Computed values

PBEsol predicts that the Nb_Ta defect in rock-salt tantalum monocarbide (Fm3̄m) (1 in 16) has a cell parameter a of 4.444 Å, a doped-site bond distance d_avg, averaged over the 6 nearest neighbours of 2.232 Å and a relative variation of the volume per atom of 0.022 %.

PBEsol predicts that the Al_Ge defect (site 2 of 2) in HfZrGe₂O₈ (I4̄) (1 in 4) has a cell parameter a of 4.866 Å, a unit-cell edge length c of 10.47 Å, a doped-site bond distance d_avg, averaged over the 4 nearest neighbours of 1.802 Å and a relative variation of the volume per atom of -0.144 %.

PBEsol gives the Cs_K defect in K₂NaCl₃ (P3̄m1) (1 in 8) a cell parameter a of 4.277 Å, a unit-cell edge length c of 10.61 Å, a doped-site bond distance d_avg, averaged over the 6 nearest neighbours of 3.257 Å and a relative variation of the volume per atom of 3.293 %.

PBE predicts that cubic barium ruthenate has a cell parameter a of 4.037 Å, a theoretical density of 7.228 g/cm^3, a mean NN distance of 2.186 Å and an average bond length from Ru to its 6 closest atoms of 2.019 Å. Experimentally, it has a = 4.006 Å (powder X-ray diffraction).

PBE predicts that palladium monosilicide (P2₁3) has a cell parameter a of 4.882 Å, a theoretical density of 7.679 g/cm^3, a mean NN distance of 2.580 Å and an average bond length from Si to its 13 closest atoms of 2.800 Å. Experimentally, PdSi (Pnma) has a density of 7.69 g/cm³.

r2SCAN gives c-boron phosphide a cell parameter a of 4.532 Å, a theoretical density of 2.982 g/cm^3, a mean NN distance of 1.962 Å and a shortest interatomic distance d_min of 1.962 Å. Measurements on it find a = 4.538 Å and a density of 2.9 g/cm³ (sphalerite, low-temperature form).

PBEsol gives the Al_Ga defect (4-fold site) in Ga₄SnO₈ (C2/m) (1 in 8) a cell parameter a of 12.11 Å, a b lattice parameter of 3.095 Å, a unit-cell edge length c of 9.577 Å, a doped-site bond distance d_avg, averaged over the 4 nearest neighbours of 1.784 Å and a relative variation of the volume per atom of -0.889 %.

PBEsol predicts that the Te_I defect in potassium iodide (Immm) (under -2.25% of biaxial strain in the (110) plane, 6.25% Te) has a cell parameter a of 4.849 Å, a b lattice parameter of 5.085 Å, a unit-cell edge length c of 6.857 Å, a doped-site bond distance d_avg, averaged over the 6 nearest neighbours of 3.510 Å and a relative variation of the volume per atom of 0.588 %.

r2SCAN predicts that chalcopyrite CdSiAs2 (I-42d) has a cell parameter a of 5.924 Å and a unit-cell edge length c of 10.93 Å. Experiment gives CdSiAs2 (I-42d) a = 5.884, c = 10.882 Å (chalcopyrite, 298 K).

r2SCAN gives ScYO₃ (Cm) a cell parameter a of 12.42 Å, a b lattice parameter of 3.300 Å, a unit-cell edge length c of 6.957 Å, a theoretical density of 4.454 g/cm^3, a mean NN distance of 2.101 Å and a β (conventional cell) of 108.0 °. In experiments on ScYO3 (perovskite, Pnma), the density is 4.931 g/cm³ (from unit-cell volume).

PBE gives CaMnO3 (Pnma) (remark: not the ground state) a cell parameter a of 5.353 Å, a b lattice parameter of 7.504 Å and a unit-cell edge length c of 5.291 Å. In experiments on it, a = 5.283, b = 7.458, c = 5.267 Å (powder, X-ray diffraction, on the paper's own axes).

r2SCAN predicts that P substituting for O (site 1 of 3) in MgSc2GeO6 (P21/c) (1 in 24) has a cell parameter a of 5.080 Å, a b lattice parameter of 5.329 Å, a unit-cell edge length c of 9.282 Å, a doped-site bond distance d_avg, averaged over the 4 nearest neighbours of 2.397 Å and a relative variation of the volume per atom of 5.726 %.

PBEsol gives the Ga_Zn defect (site 6 of 8) in ordered ZnS₀.₈₇₅Te₀.₁₂₅ (P3m1) (12.5% Ga) (remark: doubtful) a cell parameter a of 3.917 Å, a unit-cell edge length c of 24.96 Å, a doped-site bond distance d_avg, averaged over the 4 nearest neighbours of 2.360 Å and a relative variation of the volume per atom of 2.433 %.

PBEsol gives the Mn_Fe defect in diiron boride (I4/mcm) (25% Mn) a cell parameter a of 5.000 Å, a unit-cell edge length c of 4.116 Å, a doped-site bond distance d_avg, averaged over the 15 nearest neighbours of 2.450 Å and a relative variation of the volume per atom of -0.388 %.

PBE+D3(BJ) predicts that P substituting for S (site 4 of 7) in W4S7Se (Cm) (1 in 14) has a cell parameter a of 24.72 Å, a b lattice parameter of 3.180 Å, a unit-cell edge length c of 5.505 Å, a doped-site bond distance d_avg, averaged over the 3 nearest neighbours of 2.421 Å and a relative variation of the volume per atom of -0.794 %.

PBE predicts that the P_As defect (site 2 of 3) in ordered AlAs₀.₇₅Sb₀.₂₅ (R3m) (1 in 12) has a cell parameter a of 4.132 Å, a unit-cell edge length c of 40.52 Å, a doped-site bond distance d_avg, averaged over the 4 nearest neighbours of 2.441 Å and a relative variation of the volume per atom of -0.764 %.

PBE predicts that Ga₂NP (R3m) has a cell parameter a of 3.561 Å, a unit-cell edge length c of 17.66 Å, a theoretical density of 4.736 g/cm^3, a mean NN distance of 2.089 Å and a shortest interatomic distance d_min of 1.974 Å.

r2SCAN gives the Bi_Ge defect (site 3 of 6) in Sc₅Ta₅Ge₆ (Pm) (8.33% Bi) a cell parameter a of 7.826 Å, a b lattice parameter of 5.501 Å, a unit-cell edge length c of 7.808 Å, a doped-site bond distance d_avg, averaged over the 11 nearest neighbours of 3.001 Å and a relative variation of the volume per atom of 2.324 %.

PBE predicts that As substituting for Te (site 1 of 2) in Zn5Se2Te3 (F222) (1 in 9) has a cell parameter a of 5.952 Å, a b lattice parameter of 5.970 Å, a unit-cell edge length c of 29.98 Å, a doped-site bond distance d_avg, averaged over the 4 nearest neighbours of 2.436 Å and a relative variation of the volume per atom of -1.604 %.

PBE predicts that MnP-type nickel monosilicide has a cell parameter a of 5.197 Å, a b lattice parameter of 3.341 Å, a unit-cell edge length c of 5.631 Å, a theoretical density of 5.896 g/cm^3, a mean NN distance of 2.288 Å and a shortest interatomic distance d_min of 2.288 Å. As measured, it has a = 5.182, b = 3.334, c = 5.619 Å (powder X-ray diffraction, on the paper's own axes) and a density of 5.92 g/cm³ (orthorhombic, theoretical density).

r2SCAN gives the O_N defect in Ti₂CN (R3̄m) (1 in 7) a cell parameter a of 3.023 Å, a unit-cell edge length c of 14.89 Å, a doped-site bond distance d_avg, averaged over the 6 nearest neighbours of 2.205 Å and a relative variation of the volume per atom of 0.253 %.

r2SCAN gives the In_Zn defect in B2 LaZn (1 in 16) a cell parameter a of 3.766 Å, a doped-site bond distance d_avg, averaged over the 8 nearest neighbours of 3.351 Å and a relative variation of the volume per atom of 1.031 %.

PBE+D3(BJ) predicts that HfZrTiSe₆ (P3m1) has a cell parameter a of 3.651 Å and a unit-cell edge length c of 17.89 Å.

PBEsol predicts that MoSnSi (P3₂12) has a cell parameter a of 4.905 Å, a unit-cell edge length c of 7.003 Å, a theoretical density of 8.286 g/cm^3, a mean NN distance of 2.716 Å and a shortest interatomic distance d_min of 2.704 Å.

PBEsol gives the P_As defect in AuCu₂AsS₄ (P4̄2m) (1 in 4) a cell parameter a of 5.402 Å, a unit-cell edge length c of 5.184 Å, a doped-site bond distance d_avg, averaged over the 4 nearest neighbours of 2.110 Å and a relative variation of the volume per atom of -1.272 %.

PBE gives the Ga_Si defect (site 2 of 3) in ordered Sn₀.₂Si₀.₃Ge₀.₅ (Cm) (1 in 9) a cell parameter a of 7.175 Å, a b lattice parameter of 4.148 Å, a unit-cell edge length c of 17.06 Å, a doped-site bond distance d_avg, averaged over the 4 nearest neighbours of 2.513 Å and a relative variation of the volume per atom of 0.260 %.

PBEsol gives GaAlNAs (R3m) a cell parameter a of 3.501 Å, a unit-cell edge length c of 18.11 Å, a theoretical density of 4.812 g/cm^3, a mean NN distance of 2.087 Å and a shortest interatomic distance d_min of 1.975 Å.

r2SCAN predicts that the Al_Si defect (site 3 of 15) in ordered Ge₀.₀₆₂₅Si₀.₉₃₇₅ (Cm) (1 in 45) has a cell parameter a of 17.70 Å, a b lattice parameter of 3.855 Å, a unit-cell edge length c of 12.72 Å, a doped-site bond distance d_avg, averaged over the 4 nearest neighbours of 2.458 Å and a relative variation of the volume per atom of 0.543 %.

r2SCAN predicts that RuPtNi₂Si₄ (Pm) has a cell parameter a of 5.405 Å, a b lattice parameter of 3.179 Å, a unit-cell edge length c of 6.129 Å, a theoretical density of 8.291 g/cm^3, a mean NN distance of 2.342 Å and an average bond length from Ru to its 10 closest atoms of 2.599 Å.

PBEsol gives LiInTi₂O₆ (R3) a cell parameter a of 5.108 Å and a unit-cell edge length c of 14.28 Å.

PBE predicts that VP₂O₇ (P2₁) has a cell parameter a of 4.858 Å, a b lattice parameter of 8.113 Å, a unit-cell edge length c of 6.883 Å, a theoretical density of 2.847 g/cm^3, a mean NN distance of 1.573 Å and a β (conventional cell) of 104.7 °. Experiment gives it a = 4.772, b = 7.871, c = 6.862 Å (powder, diffraction, on the paper's own axes).

PBEsol gives BaSrPb₂O₆ (Imm2) a cell parameter a of 5.977 Å, a b lattice parameter of 8.431 Å, a unit-cell edge length c of 6.035 Å, a theoretical density of 8.031 g/cm^3, a mean NN distance of 2.246 Å and an average bond length from Pb to its 6 closest atoms of 2.171 Å.